Simulation summary

Compound & Symmetry & Case & Theory & Remark & Result & expt. \\
\hline
Ga6Al2NP7 & Pm, No. 6 & +1.6% biaxial strain in the (100) plane & PBE & - & cell parameter a 9.283 Å; b-axis length 3.879 Å; c-axis lattice parameter 9.479 Å; density 3.655 g/cc; mean nearest-neighbour (NN) spacing 2.292 Å; minimum first-shell coordination distance d_min of P 2.350 Å & - \\
titanium molybdenum nitride TiMoN2 & P-6m2, No. 187 & +2% biaxial strain in the (0001) plane & PBEsol & - & out-of-plane strain normal to (0001) -0.723 % & - \\
magnesium scandium indium carbide MgScInC & P-6m2, No. 187 & - & SevenNet-l3i5 (machine-learned potential) & - & c44 15.69 GPa; νH 0.293; polycrystalline longitudinal elastic wave velocity vl 4.510 km s⁻¹; transverse wave speed cT in a polycrystalline solid 2.438 km s⁻¹; elastic-constant Debye temperature TD 304.1 K & - \\
hexagonal cadmium(II) selenide & - & - & PBEsol & without LO-TO splitting & top zone-centre optical mode 186 1/cm & - \\
Ba4Zr3SnO12 & P4/mmm & +2% biaxial strain in the (001) plane & r²SCAN & - & E(ε) − E(0) 11.99 meV/atom; half-trace of the in-plane stress tensor (compression negative) 6.268 GPa & - \\
Hf3Nb2Mo3N8 & Pm & - & PBEsol & - & enthalpy of formation -1.11 eV atom⁻¹ & - \\
Pb2STe & P4/nmm & at 3 GPa & PBEsol & - & average volume per atom 28.2 Å³/atom & - \\
HfSiC2 & R3m, No. 160 & - & WC & doubtful: it includes the strain energy of another functional's geometry & enthalpy of formation -0.03 eV atom⁻¹ & - \\
scandium vanadium hydride ScVH2 & Pmmm, No. 47 & - & PBEsol & - & enthalpy of formation -0.27 eV atom⁻¹ & - \\
NiCl2 (nickelous chloride) & Fm-3m, No. 225 & at 3 GPa & LDA & - & average volume per atom 16.5 Å³/atom & NiCl2 (R-3m) at ambient pressure: volume 20.31 Å³/atom (diffraction) \\
Sr-Ca-Re-Bi compound SrCaRe2Bi4 & P4mm, No. 99 & - & PBE & doubtful & c-axis lattice parameter 11.04 Å & - \\
rubidium gold oxide Rb3AuO2 & R-3c, No. 167 & - & PBE & - & density 5.106 g/cc; mean nearest-neighbour (NN) spacing 2.459 Å; cell parameter a 8.344 Å; c-axis lattice parameter 15.71 Å; avg. NN distance at the Rb site (2 neighbors) 2.888 Å & - \\
SnSiO4 & Cmmm & -1.5% biaxial strain in the (001) plane, other dimensions held & LDA & - & E(ε) − E(0) 7.738 meV/atom; half-trace of the in-plane stress tensor (compression negative) -8.952 GPa & - \\
yttrium scandium indium nitride YSc2InN4 & Cccm, No. 66 & - & PBEsol & - & average volume per atom 12.3 Å³/atom & - \\
barium titanium tin oxide Ba2TiSnO6 & P4/mmm, No. 123 & at 3 GPa & PBE & - & volumetric strain -1.917 % & - \\
Mg6HgS7 & R-3m & - & PBE & - & computed smallest valence-to-conduction band gap at the same k-point 1.316 eV & - \\
TaNbAsP & Imm2, No. 44 & - & PET-MAD-S 1.6 (machine-learned potential) & - & lowest zone-center optical phonon frequency (negative if imaginary) 140.8 1/cm & - \\
Sb2AsPO10 & C2, No. 5 & -0.75% uniaxial strain along [001] & PBE & - & average volume per atom 13.4 Å³/atom & - \\
rubidium lanthanum sulfide RbLaS2 & R-3m, No. 166 & +1% biaxial strain in the (0001) plane & HSE06@PBE & - & computed electronic band gap 3.60 eV & RbLaS2 (R-3m): band gap 3.84 eV (doped, band edge in photoluminescence excitation) \\
lead hafnium tin oxide Pb2HfSnO6 & P4mm, No. 99 & - & PBEsol & - & computed electronic band gap 2.36 eV & - \\
ScGaAl2N4 & Pm & - & HSE06 & - & computed electronic band gap 4.54 eV & - \\
hafnium tungsten nitride HfWN2 & P3m1, No. 156 & - & PBE & - & average volume per atom 11.1 Å³/atom & - \\
ordered Mg0.5Cd0.5S & R3m, No. 160 & +1% biaxial strain in the (0001) plane & PET-OMat-S (machine-learned potential) & without LO-TO splitting & top zone-centre optical mode 319 1/cm & - \\
face-centered cubic elemental tantalum & - & - & PBEsol & - & average volume per atom 18.3 Å³/atom & Ta (P-421m): volume 18.44 Å³/atom (295 K, diffraction) \\
scandium titanium nitride Sc3TiN4 & Pm-3m, No. 221 & +1% uniaxial strain along [111] & PBEsol & - & E(ε) − E(0) 1.411 meV/atom; uniaxial tensile stress (negative in compression) 4.264 GPa & - \\
MgGeO2 & C2/m, No. 12 & - & r²SCAN & doubtful: it includes the strain energy of another functional's geometry & enthalpy of formation -2.05 eV atom⁻¹ & - \\
yttrium scandium gallium nitride YSc3GaN5 & R3m, No. 160 & - & PET-MAD-S 1.6 (machine-learned potential) & without LO-TO splitting & top zone-centre optical mode 671 1/cm & - \\
MgSiN2 (magnesium silicon nitride) & R-3m, No. 166 & - & RPBE & - & computed electronic band gap 4.43 eV & MgSiN2 (wurtzite-type superstructure, orthorhombic, Pna21): band gap 5.6 eV (powder, X-ray absorption and emission spectroscopy) \\
strontium silicide Sr5Si3 & I4/mcm, No. 140 & +1.5% biaxial strain in the (001) plane, other dimensions held & PBE & - & E(ε) − E(0) 3.837 meV/atom; half-trace of the in-plane stress tensor (compression negative) 1.154 GPa & - \\
tetragonal lanthanum oxide fluoride & - & - & PW91 & - & average volume per atom 16.2 Å³/atom & volume 16.32 Å³/atom (diffraction) \\
Mg-Al compound Mg2Al5 & C2/m, No. 12 & - & PET-OMAD-S (machine-learned potential) & - & average volume per atom 17.7 Å³/atom & - \\
ordered Mg0.25Zn0.75O & P3m1, No. 156 & -3% uniaxial strain along [0001], other dimensions held & PBE & doubtful & low-frequency dielectric constant 8.7 & - \\